| crystal | space group | observed | theory | remark | result |
|---|---|---|---|---|---|
| Cs3RbAg2Bi2 | No. 6 | - | PET-OMat-S (machine-learned potential) | - | G_Hill 5.35 GPa; polycrystalline Young's modulus (Hill) 13.90 GPa; Hill-averaged Poisson ratio 0.299 |
| iron vanadate-IV | - | FeVO4 (P-1): ordered moment = 4.51 μB (for Fe, the largest of three sites, along the ellipse's major axis, at 2 K, by neutron diffraction) | DFT (PBEsol) | not the ground state | G_Hill 58.67 GPa; polycrystalline Young's modulus (Hill) 158.7 GPa; maximum local spin moment 3.638 Bohr magnetons; Hill-averaged Poisson ratio 0.352; longitudinal wave velocity of the polycrystalline aggregate 7.285 km s⁻¹; transverse acoustic velocity vT in polycrystalline form 3.478 km s⁻¹ |
| CaIrZn2 | No. 63 | - | PET-OMat-S (machine-learned potential) | - | G_Hill 24.73 GPa; polycrystalline Young's modulus (Hill) 62.39 GPa; highest phonon frequency at q = 0 for the cell used in the calculation 204.5 cm⁻¹; Hill-averaged Poisson ratio 0.261; longitudinal wave velocity of the polycrystalline aggregate 3.144 km s⁻¹; transverse acoustic velocity vT in polycrystalline form 1.787 km s⁻¹ |
| Al3BAsP3 | No. 8 | - | PET-MAD-S 1.6 (machine-learned potential) | - | G_Hill 59.39 GPa; polycrystalline Young's modulus (Hill) 145.9 GPa; highest phonon frequency at q = 0 for the cell used in the calculation 644.4 cm⁻¹; mixing enthalpy with respect to Cm Al3BAs4 and Cm Al3BP4 -23.70 meV/atom; Hill-averaged Poisson ratio 0.228; HV (empirical estimate) 8.968 GPa |
| In2SbAsS6Se2 | No. 1 | - | PET-OMAD-S (machine-learned potential) | - | G_Hill 8.81 GPa; polycrystalline Young's modulus (Hill) 22.06 GPa; highest phonon frequency at q = 0 for the cell used in the calculation 390.6 cm⁻¹; mixing enthalpy with respect to P1 InAsS3Se and P1 InSbS3Se 2.127 meV/atom; Hill-averaged Poisson ratio 0.252; longitudinal wave velocity of the polycrystalline aggregate 2.583 km s⁻¹ |
| Ga2Al2BN5 | Imm2 | - | DFT (PBEsol) | - | G_Hill 123.4 GPa; polycrystalline Young's modulus (Hill) 311.4 GPa; Hill-averaged Poisson ratio 0.262; HV (empirical estimate) 18.63 GPa |
| RbCuH2 | No. 227 | - | hybrid DFT (HSE06) | - | G_Hill 22.77 GPa; polycrystalline Young's modulus (Hill) 56.96 GPa; Hill-averaged Poisson ratio 0.251; longitudinal wave velocity of the polycrystalline aggregate 4.055 km s⁻¹; transverse acoustic velocity vT in polycrystalline form 2.339 km s⁻¹; elastic Debye temperature θD 313.1 K |
| In5Cl3I2 | No. 12 | - | PET-OMat-S (machine-learned potential) | - | G_Hill 3.88 GPa; polycrystalline Young's modulus (Hill) 10.60 GPa; Hill-averaged Poisson ratio 0.366; longitudinal wave velocity of the polycrystalline aggregate 2.122 km s⁻¹; transverse acoustic velocity vT in polycrystalline form 0.975 km s⁻¹; elastic Debye temperature θD 97.28 K |
| Pb3CdSnTe5 | No. 8 | - | PET-OMat-S (machine-learned potential) | - | G_Hill 11.07 GPa; polycrystalline Young's modulus (Hill) 30.27 GPa; Hill-averaged Poisson ratio 0.367; longitudinal wave velocity of the polycrystalline aggregate 2.672 km s⁻¹; transverse acoustic velocity vT in polycrystalline form 1.226 km s⁻¹; elastic Debye temperature θD 127.5 K |
| Li2BeSi | No. 44 | - | SevenNet-l3i5 (machine-learned potential) | - | G_Hill 23.88 GPa; polycrystalline Young's modulus (Hill) 63.47 GPa; elastic stiffness coefficient c11 101.3 GPa; elastic stiffness coefficient c12 42.18 GPa; elastic stiffness coefficient c44 20.69 GPa; Hill-averaged Poisson ratio 0.329 |
| lanthanum disilicate | No. 12 | - | MACE-MPA-0 (machine-learned potential) | doubtful: the cell is unstable against strain in DFT | G_Hill 28.53 GPa; polycrystalline Young's modulus (Hill) 78.91 GPa; Hill-averaged Poisson ratio 0.383; longitudinal wave velocity of the polycrystalline aggregate 5.781 km s⁻¹; transverse acoustic velocity vT in polycrystalline form 2.518 km s⁻¹; elastic Debye temperature θD 343.6 K |
| Ta4InC3 | No. 194 | - | PET-OMat-S (machine-learned potential) | - | G_Hill 130.8 GPa; polycrystalline Young's modulus (Hill) 327.9 GPa; elastic stiffness coefficient c11 406.7 GPa; elastic stiffness coefficient c12 135.7 GPa; elastic stiffness coefficient c13 141.0 GPa; elastic stiffness coefficient c33 346.6 GPa |
| Pd2Au5AgHg | No. 8 | - | PET-OMAD-S (machine-learned potential) | - | G_Hill 31.50 GPa; polycrystalline Young's modulus (Hill) 88.46 GPa; highest phonon frequency at q = 0 for the cell used in the calculation 165.6 cm⁻¹; mixing enthalpy with respect to C2/m Pd2Au5Ag2 and C2/m Pd2Au5Hg2 -2.753 meV/atom; Hill-averaged Poisson ratio 0.404; longitudinal wave velocity of the polycrystalline aggregate 3.422 km s⁻¹ |
| Ca4IrRh2PtSi4 | Pm | - | MACE-MPA-0 (machine-learned potential) | - | G_Hill 40.91 GPa; polycrystalline Young's modulus (Hill) 104.7 GPa; highest phonon frequency at q = 0 for the cell used in the calculation 302.7 cm⁻¹; mixing enthalpy with respect to P21/m Ca2PtRhSi2 and P21/m Ca2IrRhSi2 4.656 meV/atom; Hill-averaged Poisson ratio 0.280; longitudinal wave velocity of the polycrystalline aggregate 4.737 km s⁻¹ |
| Sr3Au4Cu2 | No. 12 | - | PET-OMat-S (machine-learned potential) | - | G_Hill 19.70 GPa; polycrystalline Young's modulus (Hill) 52.05 GPa; Hill-averaged Poisson ratio 0.321; longitudinal wave velocity of the polycrystalline aggregate 2.931 km s⁻¹; transverse acoustic velocity vT in polycrystalline form 1.504 km s⁻¹; elastic Debye temperature θD 171.6 K |
| RbAg3Te2 | C2/m | - | MACE-MPA-0 (machine-learned potential) | - | G_Hill 6.24 GPa; polycrystalline Young's modulus (Hill) 15.87 GPa; elastic stiffness coefficient c11 21.73 GPa; elastic stiffness coefficient c12 8.38 GPa; elastic stiffness coefficient c13 8.08 GPa; elastic stiffness coefficient c33 14.05 GPa |
| TaNb3Ga2 | Amm2 | - | PET-OMAD-S (machine-learned potential) | - | G_Hill 57.06 GPa; polycrystalline Young's modulus (Hill) 152.8 GPa; highest phonon frequency at q = 0 for the cell used in the calculation 227.2 cm⁻¹; mixing enthalpy with respect to I4/mmm Nb2Ga and I4/mmm Ta2Ga -2.341 meV/atom; Hill-averaged Poisson ratio 0.339; longitudinal wave velocity of the polycrystalline aggregate 4.874 km s⁻¹ |
| Ti7AlO12 | No. 1 | - | SevenNet-0 (machine-learned potential) | - | G_Hill 56.51 GPa; polycrystalline Young's modulus (Hill) 153.7 GPa; highest phonon frequency at q = 0 for the cell used in the calculation 575.6 cm⁻¹; mixing enthalpy with respect to Pbcn Al2O3 and Pbcn Ti2O3 21.73 meV/atom; Hill-averaged Poisson ratio 0.360; longitudinal wave velocity of the polycrystalline aggregate 7.544 km s⁻¹ |
| La3As2S | No. 71 | - | PET-OMat-S (machine-learned potential) | - | G_Hill 37.81 GPa; polycrystalline Young's modulus (Hill) 95.91 GPa; Hill-averaged Poisson ratio 0.268; longitudinal wave velocity of the polycrystalline aggregate 4.515 km s⁻¹; transverse acoustic velocity vT in polycrystalline form 2.541 km s⁻¹; elastic Debye temperature θD 276.2 K |
| Ta8Cr | I4/mmm | - | MACE-MPA-0 (machine-learned potential) | - | G_Hill 53.45 GPa; polycrystalline Young's modulus (Hill) 147.8 GPa; elastic stiffness coefficient c11 289.1 GPa; elastic stiffness coefficient c12 167.8 GPa; elastic stiffness coefficient c13 172.2 GPa; elastic stiffness coefficient c33 284.6 GPa |
| Ca2Pb4Te2Se3S | No. 47 | - | PET-OMat-S (machine-learned potential) | - | G_Hill 23.77 GPa; polycrystalline Young's modulus (Hill) 60.47 GPa; highest phonon frequency at q = 0 for the cell used in the calculation 220.7 cm⁻¹; mixing enthalpy with respect to Pmmm Ca2Pb4Te3Se3 and Pmmm Ca2Pb4Se3S3 3.665 meV/atom; Hill-averaged Poisson ratio 0.272; longitudinal wave velocity of the polycrystalline aggregate 3.417 km s⁻¹ |
| Cu2GaBSe2S2 | No. 40 | - | PET-MAD-S 1.6 (machine-learned potential) | - | G_Hill 36.45 GPa; polycrystalline Young's modulus (Hill) 94.70 GPa; highest phonon frequency at q = 0 for the cell used in the calculation 693.0 cm⁻¹; mixing enthalpy with respect to Ama2 Cu2GaBSe4 and Ama2 Cu2GaBS4 6.589 meV/atom; Hill-averaged Poisson ratio 0.299; longitudinal wave velocity of the polycrystalline aggregate 5.045 km s⁻¹ |
| spinel MnNi2O4 | - | - | PET-OMat-S (machine-learned potential) | - | G_Hill 14.95 GPa; polycrystalline Young's modulus (Hill) 43.39 GPa; elastic stiffness coefficient c11 160.9 GPa; elastic stiffness coefficient c12 143.1 GPa; elastic stiffness coefficient c44 21.15 GPa; highest phonon frequency at q = 0 for the cell used in the calculation 472.2 cm⁻¹ |
| Fe4PdPt4 | I4/mmm | - | MACE-MPA-0 (machine-learned potential) | - | G_Hill 82.27 GPa; polycrystalline Young's modulus (Hill) 216.6 GPa; elastic stiffness coefficient c11 321.1 GPa; elastic stiffness coefficient c12 113.2 GPa; elastic stiffness coefficient c13 161.6 GPa; elastic stiffness coefficient c33 255.5 GPa |